Crystal	Symmetry	Case	Method	Remark	Computed band gap [eV]	lab value
Ga2AlN3	R3	+1.2% biaxial strain in the (0001) plane	optB88-vdW	-	2.31	Ga2AlN3 (alloy, P63mc): band gap = 4.09 eV (film, photoluminescence peak)
O₆Si₂Sn	C222, No. 21	-	PBE	-	3.21	-
GeLi₂O₆Te	R3, No. 146	-	HSE06	-	3.13	band gap = 4.65 eV (powder, diffuse reflectance)
BiLiO₂	R3̄m, No. 166	-	GW (G₀W₀@PBE)	-	1.76	-
Sn2SiGeO8	Immm	-	HSE06@PBE	-	3.30	-
Hf₂S₇SeSn₂	Cm, No. 8	-	PBE0	-	1.74	-
Cd2SSe	P4/mmm	+1.6% uniaxial strain along [001]	r2SCAN+D4	doubtful: so small a gap may close between the k-points	0.02	-
Ga₄GeS₈	C2/m, No. 12	-	HSE06@PBE	-	1.33	-
LiO₂V	P4/mmm, No. 123	-	LAK	not the ground state	0.00	-
Cr3Si	Pm-3n	+2% biaxial strain in the (110) plane, other dimensions held	SCAN	-	0.00	unstrained Cr3Si (A15, Pm-3n): band gap = 0 eV (metallic, no gap)
Al₂GaInP₄	P4̄2m, No. 111	-3.6% [001] uniaxial strain, lateral dimensions fixed	GLLB-SC	-	2.61	-
Ge₇Sn	P3m1, No. 156	(0001) in-plane biaxial strain of -1.5%	HSE03	-	0.00	Ge7Sn (alloy, Fd-3m): band gap = 0.46 eV (film, 295 K, photoluminescence peak)
Al₂O₆SrTi	R32, No. 155	-	PBEsol	-	1.86	-
Ca₄O₆Pd	R3̄c, No. 167	(0001) in-plane biaxial strain of -2.4%	HSE06@PBE	-	3.57	-
In4P3As	Amm2	-	r2SCAN0	-	1.81	-
Mo₂SSe₃	P3m1, No. 156	-	GW (G₀W₀@PBE)	-	0.95	-
MoSe₄W	-	freestanding sheet	HSE06@PBE	-	2.10	-
Mg2CdZn3O6	Cm	+1% biaxial strain in the (001) plane	PBE	-	0.94	-
Al3InN4	P-43m	on the lattice of InGa3N4	PBE	-	1.91	-
Cs6OBr4	R-3c	on the lattice of Cs6OCl4	HSE06@PBE	-	3.32	-
AlBiO₃	R3̄, No. 148	4.5 GPa	HSE06	-	3.79	-
Ruddlesden-Popper Sr2TiO4	I4/mmm	-	r2SCANh	-	3.28	band gap = 3.52 eV (powder, 295 K, diffuse reflectance)
HfO₂	Pbca, No. 61	-	HSE06@PBE	-	5.81	HfO2 (phase not stated): band gap = 5.9 eV
O₄SiSn	Cmmm, No. 65	+1.5% equibiaxial strain in (001), other strain components zero	mBJ	-	3.24	-
4H-CSi	-	(0001) in-plane biaxial strain of +2%	HSE06@PBE	-	3.06	unstrained CSi (4H, P63mc): band gap = 3.26 eV (indirect)
MoSTe₃W	P3m1, No. 156	-	LDA	-	0.31	-
Ir6AgNi	P-6m2	-	revTPSS	-	0.00	-
Sb₄SeTe₅	P1, No. 1	-	r2SCAN+D3(BJ)	-	0.26	-
rock-salt MgS	Fm-3m	+1% biaxial strain in the (001) plane	PBE	-	2.71	-
TeO3	R-3c	-4.5% biaxial strain in the (0001) plane, other dimensions held	GW (G₀W₀@PBE)	-	3.26	unstrained TeO3 (VF3-type rhombohedral (phase I, beta-TeO3), R-3c): band gap = 3.25 eV (powder)
PAsO4	Pnma	-1.6% biaxial strain in the (001) plane	HSE06@PBE	-	6.35	-
GeO₆SnZn₂	R3, No. 146	(101̄0) in-plane biaxial strain of +1.6%	WC	-	1.16	-